Calculated properties

At the PBEsol level, W2Ru6Al3Ga (I4mm) shows a volume of 13.7 Å³/atom. At the SCAN+rVV10 level, monoclinic ordered CsIn0.5Ga0.5Se2 (C2, no. 5) shows a volume of 35.2 Å³/atom. According to SevenNet-l3i5 (machine-learned potential), tetragonal NiTa (P4/nmm, no. 129) has a volume of 14.4 Å³/atom. According to SevenNet-l3i5 (machine-learned potential), La2Y2Ge2O (I4/mmm) has a volume of 24.5 Å³/atom. At the PBEsol level, hexagonal Al2C (P63/mmc, no. 194) shows a volume of 13.1 Å³/atom. At the PBEsol level, monoclinic O3SrTi (P21/m, no. 11) shows a volume of 16.2 Å³/atom. Experiment gives O3SrTi (Pm-3m) a volume of 11.85 Å³/atom (diffraction). At the rev-vdW-DF2 level, orthorhombic Sb3Sc4Se (Cmmm, no. 65) shows a volume of 23.8 Å³/atom. According to optB88-vdW, orthorhombic MgPb2SSe2 (Imm2, no. 44) has a volume of 26.3 Å³/atom. According to rev-vdW-DF2, SiC (P-6m2) (-1% uniaxial strain along [11-20]) has a volume of 13.7 Å³/atom. As measured, unstrained SiC (R3m) has a volume of 10.35 Å³/atom (diffraction). At the MACE-MPA-0 (machine-learned potential) level, triclinic ordered BeZn0.75Cd0.25Se2 (P1, no. 1) shows a volume of 21.1 Å³/atom. According to PET-OMAD-S (machine-learned potential), monoclinic ordered Ga0.25Al0.75As (Cm, no. 8) has a volume of 22.9 Å³/atom. At the PBEsol level, rhombohedral Ce3P4 (R-3m, no. 166) shows a volume of 22.6 Å³/atom. According to PBEsol, V8NiPd3 (C2/m) has a volume of 13.1 Å³/atom. According to TM, tetragonal RhSn2 (I4/mcm, no. 140) (+1% biaxial strain in the (001) plane) has a volume of 19.6 Å³/atom. In experiments on unstrained RhSn2 (I4/mcm), the volume is 19.37 Å³/atom (diffraction). According to PBEsol, Hf2AuCu (P4/mmm) has a volume of 17.6 Å³/atom. According to MS-PBEl, Ti2CoAl3 (R-3m) (at 4 GPa) has a volume of 14.4 Å³/atom.